PbTiO3 (P4mm): calculated and measured properties

C44. In the lab it is 65 GPa (perovskite, 300 K, Brillouin scattering), 69 GPa (tetragonal) and 65.1 GPa (Brillouin scattering). Calculations give 57.65 GPa with PBEsol.

Lattice thermal conductivity at 300 K. In the lab it is 2 W/(m K) (thermal conductivity, single crystal) and 5.03 W/(m K) (thermal conductivity, 300 K). Calculations give 4.529 W/(m K) with PBEsol.

Density. Experiment gives 7.9 g/cm³ (single crystal), 7.94 g/cm³ and 7.82 g/cm³ (macedonite, tetragonal perovskite). Calculations give 8.05 g/cm³ with vdW-DF-cx, 8.035 g/cm³ with PBEsol and 8.355 g/cm³ with LDA.

Lattice constant c. In the lab it is 4.151 Å (diffraction), 4.151 Å (tetragonal), 4.147 Å (tetragonal) and 4.13 Å (tetragonal perovskite, 300 K, diffraction). Calculations give 4.177 Å with PBEsol and 4.03 Å with LDA.

Bulk modulus. Measurements give 85.7 GPa (tetragonal perovskite, X-ray diffraction) and 82.4 GPa (tetragonal perovskite, 298 K, Birch-Murnaghan fit with K0' fixed at 4, high-pressure X-ray diffraction). Calculations give 84.89 GPa with PBEsol.

Lattice constant a. Experiment gives 3.9 Å (tetragonal perovskite, 298 K, X-ray powder diffraction), 3.898 Å (macedonite) and 3.896 Å (tetragonal perovskite, 298 K). Calculations give 3.865 Å with LDA and 3.872 Å with PBEsol.